Calculated properties

At the DFT (PBEsol) level, rhombohedral Au1 Ba2 P1 (R-3m) shows an elastic constant C33 of 34.51 GPa, an elastic constant C44 of 22.53 GPa, a Poisson's ratio (Hill average) of 0.286, a longitudinal speed of sound in a polycrystal of 2.881 km/s, a transverse speed of sound in a polycrystal of 1.576 km/s and an elastic Debye temperature of 160.4 K. According to HSE06 hybrid DFT, orthorhombic Ag2 Sc1 Ti1 (Pmma) has a density of states within about 0.2 eV of the Fermi level of 0.512 states/eV per atom, a spin polarisation near the Fermi level of -4.20 % and a largest spin moment on one atom of 1.317 μB. According to DFT (PBEsol), tetragonal Ag2 Eu1 Si2 (I4/mmm) has a net moment of 1.35 μB/atom. According to r2SCAN meta-GGA, cubic Ag1 Cu4 Hf1 (F-43m) has a density of states within about 0.2 eV of the Fermi level of 0.504 states/eV per atom. According to PET-OMAD-S (machine-learned potential), orthorhombic Al1 O4 W1 (Cmmm) has a volume of 9.9 Å³/atom. Experimentally, Al1 O4 W1 (C2/m) has a volume of 9.78 Å³/atom (diffraction). At the DFT (PBEsol) level, orthorhombic Ga1 Ni4 Ti1 (Cmmm) shows a bulk modulus of 190 GPa. At the HSEsol level, orthorhombic ordered Na<sub>0.5</sub>Li<sub>0.5</sub>CuBr<sub>2</sub> (I222) (remark: doubtful: it relaxed to a cell whose proportions differ from the given one's by over 8%) shows a lowest optical phonon at the zone centre (negative if imaginary) of 16.93 cm⁻¹. According to r2SCAN meta-GGA, orthorhombic Li1 Na5 Po2 Te1 (Imm2) has a mean electronic relative permittivity of 4.411 and a long-wavelength refractive index (mean over directions) of 2.100. At the HSE06 hybrid DFT level, orthorhombic Ge1 O8 Ti1 Zr2 (Imm2) shows a lattice constant a of 6.608 Å, a lattice constant b of 6.628 Å, a lattice constant c of 6.183 Å, a density of 5.285 g/cm³ and a mean distance to the nearest neighbour of 1.934 Å. At the DFT (PBEsol) level, orthorhombic Co6 Ga1 V3 Zn2 (Immm) shows a volume of 11.3 Å³/atom. According to PET-OMat-S (machine-learned potential), BeMg3SeS3 (Cm) has a bulk modulus of 57 GPa. According to vdW-DF-cx, monoclinic Co2 Rh1 Sn1 Y2 (C2/m) (remark: doubtful: it includes the strain energy of another functional's geometry) has an energy of formation of -0.46 eV/atom. At the MEAM (force field) level, tetragonal Fe2 Mn1 Ni3 (P4/mmm) shows a volume of 11.7 Å³/atom. At the PET-OMat-S (machine-learned potential) level, rhombohedral Ge1 Mg1 N2 (R3m) shows a shear modulus (Hill average) of 68.88 GPa, a Young's modulus (Hill average) of 174.6 GPa, an elastic constant C11 of 238.7 GPa, an elastic constant C12 of 84.54 GPa, an elastic constant C13 of 49.46 GPa and an elastic constant C33 of 283.7 GPa. At the HSE06 hybrid DFT level, CuHg2BSe2S2 (Pmn21) shows an energy of formation of -0.30 eV/atom. At the PET-OMat-S (machine-learned potential) level, monoclinic Ge1 Hg1 Na2 S1 Se3 (Cm) shows an elastic Debye temperature of 155.1 K. According to r2SCAN meta-GGA, Cd4Se3Te (R-3m) has an energy of formation of -0.58 eV/atom. According to MACE-MPA-0 (machine-learned potential), rhombohedral Bi2 Ga5 P1 Sb2 (R3m) has an energy of formation of -0.09 eV/atom. According to DFT (PBEsol), trigonal Al1 F6 Rb2 (P-3m1) has an energy of formation of -2.84 eV/atom. According to DD-RSH-CAM, monoclinic Pt1 S3 Se3 Sn2 (Cm) (pressurized to 2 GPa) has a calculated band gap of 1.24 eV. According to DFT (PBEsol), monoclinic Ag2 Ba1 S2 Se1 Sr1 (Cm) (pressurized to 3 GPa) has a volume of 24.4 Å³/atom. At the r2SCAN meta-GGA level, tetragonal Cd2 Cu1 Mg1 Se4 (I-42m) shows a density of states within about 0.4 eV of the Fermi level of 0.612 states/eV per atom and a highest zone-centre vibration of the computed cell of 275.8 cm⁻¹. At the HSE06 hybrid DFT level, tetragonal Ba2 Ge1 O4 (I4/mmm) (uniaxial [001] strain of +2%) shows a lattice constant a of 3.963 Å, a lattice constant c of 13.30 Å, a density of 6.540 g/cm³, a mean distance to the nearest neighbour of 2.150 Å, a shortest distance from O to its first shell of neighbours of 1.874 Å and a longest distance from O to its first shell of neighbours of 1.982 Å. Experiment gives unstrained Ba2 Ge1 O4 (orthorhombic, Pnma) a density of 5.71 g/cm³. According to optB86b-vdW, cubic Ag4 Pd1 Y1 (F-43m) has a density of states within about 0.2 eV of the Fermi level of 0.632 states/eV per atom. At the r2SCAN meta-GGA level, monoclinic K1 Se4 Te1 Tl1 (Cm) (remark: doubtful) shows a hole mass (harmonic mean over directions) of 0.719 m_e. According to DFT (PBEsol), rhombohedral As2 Ga7 P5 (R3m) (remark: doubtful) has a static permittivity of 13.4. According to r2SCAN meta-GGA, BaAuSn (P63/mmc) (-0.75% biaxial strain in the (11-20) plane) has a strain normal to the (11-20) plane of 0.751 %. According to DFT (PBEsol), tetragonal Au1 Cu2 Se4 V1 (P-42m) has a volume of 22.6 Å³/atom. According to DFT (PBEsol), Rb2Cs2OBr2 (I4/mmm) has an energy of formation of -1.48 eV/atom. According to DD-RSH-CAM, 6H-SiC (P6<sub>3</sub>mc) (ε<sub>biax</sub> = +2% in the (11-20) plane) has a calculated band gap of 2.96 eV. Measurements on unstrained SiC (6H, P63mc) find a band gap of 3.0 eV (300 K). At the DFT-LDA level, tetragonal Al2 Mg1 Se4 (P-42m) shows an energy of formation of -0.95 eV/atom. According to SevenNet-0 (machine-learned potential), TaTi3V2Cu2 (Pmm2) has an energy of formation of 0.01 eV/atom.